Crystal; Space group; System; experiment; Method; Remark; Result
LiNbIrGa; F-43m; -; -; DFT (LDA); -; volume 14 Å³/atom
tetragonal ScPt2Ag; P4/mmm; -; -; hybrid DFT (HSE06); doubtful: the cell is unstable against strain in DFT; "elastic constant C11 164.2 GPa; elastic constant C12 170.0 GPa; elastic constant C13 116.5 GPa; elastic constant C33 234.1 GPa; elastic constant C44 73.81 GPa"
orthorhombic ordered In0.2Al0.8Sb; Imm2; ε_biax = -1.5% in the (001) plane; -; DFT (r2SCAN); -; "longest distance from In to its first shell of neighbours 2.811 Å; strain normal to the (001) plane 1.429 %"
monoclinic Ag2HgGeSe3Te; Cm; at a pressure of 1 GPa; -; hybrid DFT (HSE06); -; calculated band gap 0.5 eV
TaAgGa2; P4/mmm; -; -; MACE-MPA-0 (machine-learned potential); without LO-TO splitting; top optical phonon 181 cm-1
tetragonal Hf4AlP; I422; -; -; DFT (r2SCAN); -; phonon-limited resistivity at 300 K 32 μΩ cm
rhombohedral ordered In0.25Al0.75N; R3m; ε_biax = +2.4% in the (0001) plane; -; DFT-PBEsol; -; volume 12 Å³/atom
chalcopyrite CuAlS2; -; ε_biax = -1.5% in the (110) plane; unstrained CuAlS2 (I-42d): band gap = 3.5 eV (optical absorption and thermoreflectance); DFT-PBEsol; -; calculated smallest direct gap 1.762 eV
HgBe2S2Se; R3m; -; -; r2SCAN+D3(BJ)-ATM; -; calculated band gap 0.7 eV
BeCd2S3; Cmc21; -; -; WC; doubtful: it includes the strain energy of another functional's geometry; energy of formation -0.8 eV/atom
tetragonal ordered HfIn0.5Ga0.5; P4/mmm; -; -; optB86b-vdW; without LO-TO splitting; top optical phonon 206 cm-1
rhombohedral Y2Sc2AlN5; R3m; +2% axial strain along [1-100] at fixed cross-section; -; DFT-PBEsol; -; lowest optical phonon at the zone centre (negative if imaginary) 99.25 cm⁻¹
tetragonal HfPtAu2; P4/mmm; -; -; vdW-DF2; doubtful: it relaxed to a cell whose proportions differ from the given one's by over 8%; volume 20 Å³/atom
hexagonal ordered CaCuP0.5As0.5; P-6m2; +1.6% axial strain along [1-100] at fixed cross-section; -; DFT (r2SCAN); -; lowest optical phonon at the zone centre (negative if imaginary) 88.22 cm⁻¹
hexagonal HfSe; P-6m2; cell parameters taken from TiSe; -; hybrid DFT (HSE06); without LO-TO splitting; top optical phonon 295 cm-1
V2S5; P21/m; +1% biaxial strain in the (001) plane, other dimensions held; -; rVV10; -; lowest optical phonon at the zone centre (negative if imaginary) 55.75 cm⁻¹